DFT results

formula	symmetry	system	method	remark	result	experiment
AlAsGaSb	R3m, no. 160	neutral aluminum on the arsenic site, 28-atom cell, chemical potentials of the pure elements	SCAN	doubtful: it includes the strain energy of another functional's geometry	E_f 2.88 eV	-
LaPd2Sb2 (lanthanum palladium antimonide)	P4/nmm, no. 129	-	PBEsol	-	density of states within about 0.4 eV of the Fermi energy 0.389 states/eV per atom	-
wurtzite AlP	P63mc, no. 186	magnesium substitutional on aluminum, on 1 of 18 sublattice sites	SevenNet-0 (machine-learned potential)	-	energy of substitution 0.47 eV	-
Ru-Ir compound RuIr	R-3m, no. 166	(11-20) facet, t_film = 6.7 Å	rev-vdW-DF2	-	density of states within about 0.2 eV of the Fermi energy 1.334 states/eV per atom	-
Al3AsIn2P4(100) slab	Imm2, no. 44	t_film = 4.0 Å	PBEsol	-	mean nearest-neighbour distance 2.355 Å; slab thickness between the outermost nuclei 3.383 Å; shortest interatomic distance d_min 2.296 Å	-
RbBe2BO3F2	R32	neutral F vacancy, 36-atom cell	r2SCAN	-	total magnetic moment per cell 1 μ_B; maximum atom-resolved spin moment 0.055 μ_B	-
CGeSi4(010) slab	Cm, no. 8	t_film = 3.6 Å	LDA	doubtful: it includes the strain energy of another functional's geometry	γ_surf 1.18 J/m2	-
3C-CSi(110) slab	-	H-capped slab of thickness 12.3 Å	PBE	-	CBM depth below vacuum 3.27 eV	-
Nb2O5 (niobium oxide)	Pmmn, no. 59	(100) facet, t_film = 9.5 Å	RPBE	doubtful: it includes the strain energy of another functional's geometry	γ_surf 0.46 J/m2	-
inverse Heusler Mn2CoAl	F-43m	(110) surface, 8.0 Å film	PBEsol	doubtful	mean nearest-neighbour distance 2.380 Å; slab thickness between the outermost nuclei 6.286 Å; shortest interatomic distance d_min 2.292 Å	-
Al4TaNb3O16 (aluminum tantalum niobium oxide)	Immm, no. 71	neutral aluminum vacancy defect (site 1 of 2), 24-atom cell, chemical potentials of the pure elements	LAK	doubtful: it includes the strain energy of another functional's geometry	E_f 13.00 eV	-
Mo-Ir compound MoIr	P-6m2, no. 187	(11-20) facet, t_film = 5.5 Å	LDA	-	mean nearest-neighbour distance 2.579 Å; slab thickness between the outermost nuclei 3.764 Å; shortest interatomic distance d_min 2.577 Å	-
tetradymite-type Sb2SeTe2	-	ultrathin sheet, 3L	rVV10	-	computed bandgap energy 0.26 eV	bulk Sb2SeTe2 (R-3m): band gap 0.34 eV (296 K, optical transmission)
CsRbSnBr6	F-43m	(110) surface, 3.9 Å film	PBE	-	γ_surf 0.08 J/m2	-
Ag-Cd compound AgCd	P-6m2, no. 187	(11-20) facet, t_film = 9.0 Å	PBEsol	-	γ_surf 0.87 J/m2	-
Au-Ag compound AuAg	R-3m, no. 166	(10-11) facet, t_film = 7.5 Å	PBE	-	computed bandgap energy 0.00 eV	-
MoS2Se2W	Pm, no. 6	ultrathin sheet, 1L nanosheet	PBE+D3(BJ)	-	CBM depth below vacuum 3.88 eV	-
TaNbC2 (tantalum niobium carbide)	P-6m2, no. 187	(11-20) facet, t_film = 4.5 Å	PBEsol	-	density of states within about 0.2 eV of the Fermi energy 0.609 states/eV per atom	-
TaMoCo6	Amm2	-	r2SCAN	doubtful: the average over energy may be far from the value at the Fermi level itself, and can even change the other way	density of states within about 0.4 eV of the Fermi energy 0.690 states/eV per atom	-
Hf2Ti2VN5 (hafnium titanium vanadium nitride)	I4mm, no. 107	-	SevenNet-0 (machine-learned potential)	-	formation energy -1.61 eV atom⁻¹	-
Br5ClF6Ti3	C2, no. 5	-	PW91	doubtful: it includes the strain energy of another functional's geometry	formation energy referenced to the Cmmm phases of TiF2Cl2 and TiF2Br2 -0.021 meV/atom	-
WSe2 (tungsten selenide)	-	arsenic substitutional on selenium in a sheet, on 1 of 24 sublattice sites	PBE	doubtful: it includes the strain energy of another functional's geometry	energy of substitution 1.56 eV	-
ZrPtSi2 (zirconium platinum silicide)	Pmn21, no. 31	(100) facet, t_film = 4.1 Å	PW91	-	E_vac − EF 4.37 eV	-
Ba2SnO4 (barium tin oxide)	I4/mmm, no. 139	(001) facet, t_film = 6.7 Å	WC	-	γ_surf 0.64 J/m2	-